First-principles data

compound, space group, system, method, remark, result, expt.
TaNI, P3m1, -, vdW-DF-cx, -, volume 19.1 Å³/atom, -
YSc2In2N5, Immm, -, PBE, doubtful, electron effective mass 0.61 m_e, -
Ge2Si, P3m1, -, PBEsol, -, calculated gap between filled and empty levels 0.053 eV, -
Pb2SSe, R-3m, "(11-20) surface, 4.3 Å film", r2SCAN, -, surface energy 0.22 J/m2, -
Zr4TiN5, R-3m, "S substituting for N (site 2 of 3), 6.67% S", r2SCAN, -, lattice constant a 3.235 Å; lattice constant c 39.60 Å; mean distance from the doped site to its 6 nearest neighbours 2.508 Å; change in volume per atom 3.296 %, -
LiCoAs (001) surface, P4/nmm, 12.1 Å slab, LDA, -, calculated band gap 0.00 eV, -
Al6P4SbAs (010) surface, Cm, 17.9 Å slab, PET-MAD-S 1.6 (machine-learned potential), -, surface energy 0.97 J/m2, -
Fe3Co2Ni, P4/mmm, -, PET-OMat-S (machine-learned potential), -, volume 11.5 Å³/atom, -
WGeSi (110) surface, I4mm, 4.6 Å slab, revPBE, -, calculated band gap 0.00 eV, -
CoRuNi3Si10, Imm2, -, r2SCAN, -, formation energy -0.40 eV/atom, -
Cs2PbCdCl6, P4/mmm, -, PET-OMat-S (machine-learned potential), -, volume 33.9 Å³/atom, -
TaNbCN, P3m1, "neutral point defect C_N, pure-element reservoirs, 36-atom supercell", PBEsol, -, formation energy 1.48 eV, -
Si3N4, -, "(0001) film, around 7 angstroms thick, outermost nitrogen swapped out for antimony", revPBE+D3(BJ), -, ionization potential 5.02 eV, -
ScMnNi2P2, Pmc21, "(010) surface, 13.7 Å film", r2SCAN, doubtful, work function 3.07 eV, -
Ga3PAsSb (100) surface, Imm2, 8.2 Å slab, PBEsol, doubtful: it includes the strain energy of another functional's geometry, surface energy 0.67 J/m2, -
TaNbC, P3m1, -, PBEsol, -, volume 13.7 Å³/atom, -
YNbO4 (010) surface, P2/c, 10.8 Å slab, HSE06, -, calculated band gap 4.74 eV, bulk YNbO4 (C2/c): optical gap = 4.3 eV (luminescence excitation spectrum)
W2SSe3, P2/m, "sheet, 2 layers", r2SCAN, -, ionization potential 4.90 eV, -
FeCoNi2, Pmm2, -, PBE, -, magnetic moment 1.39 μB/atom, -
LiMgN (101) surface, P42/mmc, 5.8 Å slab, HSE06@PBE, -, electron affinity 1.99 eV, -
Zr2Ti2NbN5, C2/m, "(100) surface, 4.5 Å film", PBEsol, -, mean distance to the nearest neighbour 2.010 Å; distance between the film's outermost nuclei 3.253 Å; shortest distance between two atoms 1.914 Å, -
HfZr4Nb2N7, C2/m, -, PBE, -, volume 11.7 Å³/atom, -
ordered Al0.4In0.4Ga0.2P, Pm, "neutral point defect Al_P (site 6 of 10), 40-atom supercell", PBE, doubtful, net spin moment of the cell 0.392 μB; largest spin moment on one atom 0.042 μB, -
Y2HfSiO7 (010) surface, Cm, 4.6 Å slab, HSE06@PBE, -, calculated smallest direct gap 4.946 eV, -
KPbP, Imma, -, LDA, doubtful, density of states within about 0.4 eV of the Fermi level 0.272 states/eV per atom, -
ordered In0.5Al0.5N, Pmc21, -, PBE, -, calculated widest gap near the Fermi level 1.245 eV; calculated gap between filled and empty levels 1.245 eV, "In0.5Al0.5N (alloy, wurtzite, P63mc): optical gap = 2.56 eV (film, sputtered on sapphire, degenerate n-type 10^20-10^21 cm-3, Burstein-Moss shifted)"
AlIn5N6, P31m, "(10-10) surface, 15.8 Å film", PBE, -, electron affinity 4.84 eV, -
LaRh2InSb, I4mm, -, PBEsol, -, volume 21.5 Å³/atom, -
YTi2Ga4, I4/mmm, "(101) surface, 4.2 Å film", r2SCAN, -, work function 4.46 eV, -
KO3Cl phase II (11-20) surface, -, 11.4 Å slab, r2SCAN, -, calculated smallest direct gap 5.812 eV, bulk KO3Cl (P21/m): band gap = 8.0 eV (reflection and photoemission yield spectra)
Li2AgF6 (100) surface, P42/mnm, 9.5 Å slab, PBEsol, -, calculated smallest direct gap 0.302 eV, -
SrCaScVO6, I-4, -, PBEsol, -, electron effective mass 1.07 m_e, -